Simulation summary

AM05 gives YSeH [P-6m2, #187] (uniaxial [11-20] strain of +0.8%) an atomic volume of 16.3 Å^3/atom.
r²SCAN gives TaRu3 [Pm-3m] an atomic volume of 14.6 Å^3/atom.
rev-vdW-DF2 predicts that CuAu-I GaAlAs<sub>2</sub> (+1.2% (110) biaxial strain) has an atomic volume of 23.6 Å^3/atom.
PET-OMAD-S (machine-learned potential) predicts that Sc<sub>2</sub>AlN<sub>3</sub> [I4/mmm, #139] (uniaxial [001] strain of +1.5%) has an atomic volume of 10.4 Å^3/atom.
Experimentally, Ir (Fm-3m) has a volume of 14.15 Å³/atom (diffraction). PBE gives fcc Ir [Fm-3m, #225] an atomic volume of 14.5 Å^3/atom.
Experiment gives Si (Fd-3m) at ambient pressure a volume of 20.02 Å³/atom (300 K, diffraction). SCC-DFTB (tight binding) gives diamond cubic Si [Fd-3m] (at 4.5 GPa) an atomic volume of 19.5 Å^3/atom.
Experimentally, MoP (P-6m2) at ambient pressure has a volume of 14.35 Å³/atom (diffraction). r²SCAN predicts that MoP [P-6m2] (at 8 GPa) has an atomic volume of 14.0 Å^3/atom.
As measured, Mg (P63/mmc) has a volume of 23.79 Å³/atom (diffraction). PBE predicts that hcp Mg [P6<sub>3</sub>/mmc, #194] has an atomic volume of 22.8 Å^3/atom.
PBEsol gives TiVSi<sub>2</sub> [P4/mmm, #123] an atomic volume of 15.0 Å^3/atom.
LDA predicts that zincblende BeS [F-43m, #216] (uniaxial [111] strain of +1.6%) has an atomic volume of 14.0 Å^3/atom.
PBE predicts that B2 RhAl [Pm-3m, #221] has an atomic volume of 13.5 Å^3/atom.
WC gives CaCu<sub>5</sub> [P6/mmm, #191] an atomic volume of 14.7 Å^3/atom.
SevenNet-l3i5 (machine-learned potential) gives TaVN2 [P-6m2] an atomic volume of 10.0 Å^3/atom.
r²SCAN predicts that CdIn2 [Fm-3m] has an atomic volume of 27.0 Å^3/atom.
When PbNb2O6 (R3m) is measured, the volume is 13.62 Å³/atom (diffraction). PET-MAD-S 1.6 (machine-learned potential) gives PbNb2O6 [P-31m] an atomic volume of 14.6 Å^3/atom.
LAK gives CuAu-ordered InGaP<sub>2</sub> [P-4m2, #115] (+1.5% (001) biaxial strain) an atomic volume of 24.1 Å^3/atom.
Experiment gives TlBiS2 (R-3m) a volume of 26.59 Å³/atom (295 K, diffraction). PBEsol gives TlBiS<sub>2</sub> [R-3m, #166] an atomic volume of 26.1 Å^3/atom.
Experiment gives unstrained CaMg2Sb2 (P-3m1) a volume of 28.51 Å³/atom (diffraction). PBEsol gives CaMg<sub>2</sub>Sb<sub>2</sub> [P-3m1, #164] (+1% (0001) biaxial strain) an atomic volume of 28.2 Å^3/atom.
In experiments on YGa2 (P6/mmm), the volume is 21.05 Å³/atom (diffraction). PET-OMAD-S (machine-learned potential) predicts that YGa<sub>2</sub> [P6/mmm, #191] has an atomic volume of 20.2 Å^3/atom.
PBEsol gives MgSnP [P4/nmm] an atomic volume of 22.3 Å^3/atom.
Experimentally, unstrained La2O3 (Ia-3) has a volume of 18.62 Å³/atom (diffraction). PBEsol gives hexagonal La<sub>2</sub>O<sub>3</sub> [P-3m1, #164] (+2.4% (0001) biaxial strain) an atomic volume of 16.2 Å^3/atom.
As measured, SrS (Fm-3m) has a volume of 27.14 Å³/atom (diffraction). MACE-MPA-0 (machine-learned potential) predicts that B1 SrS has an atomic volume of 27.8 Å^3/atom.
r²SCAN predicts that VNbC<sub>2</sub> [P-6m2, #187] has an atomic volume of 11.9 Å^3/atom.
LDA gives AuCuAl [F-43m] an atomic volume of 15.9 Å^3/atom.
Experimentally, CdSe (P63mc) has a volume of 28.05 Å³/atom (diffraction). PBE predicts that zincblende CdSe has an atomic volume of 29.8 Å^3/atom.
PET-MAD-S 1.6 (machine-learned potential) predicts that TiMo<sub>2</sub>Pt [P4<sub>2</sub>/mmc, #131] has an atomic volume of 15.6 Å^3/atom.
PET-OMat-S (machine-learned potential) predicts that Si<sub>2</sub>GeSn [P-4m2, #115] (-0.5% (001) biaxial strain) has an atomic volume of 24.7 Å^3/atom.
PBEsol gives NbGa<sub>2</sub> [P6/mmm, #191] an atomic volume of 15.7 Å^3/atom.
MACE-MPA-0 (machine-learned potential) predicts that TaNbCN [Pmm2, #25] has an atomic volume of 11.4 Å^3/atom.
Experimentally, Li2MoO4 (R-3) has a volume of 13.49 Å³/atom (150 K, diffraction). AM05 gives Li2MoO4 [Fd-3m] an atomic volume of 10.9 Å^3/atom.
Experimentally, YB2 (P6/mmm) has a volume of 12.12 Å³/atom (diffraction). PBEsol gives AlB2-type YB<sub>2</sub> [P6/mmm, #191] an atomic volume of 11.8 Å^3/atom.
Experimentally, unstrained CdS (F-43m) has a volume of 24.81 Å³/atom (diffraction). LDA gives zincblende CdS [F-43m, #216] (+1.5% (110) biaxial strain) an atomic volume of 24.4 Å^3/atom.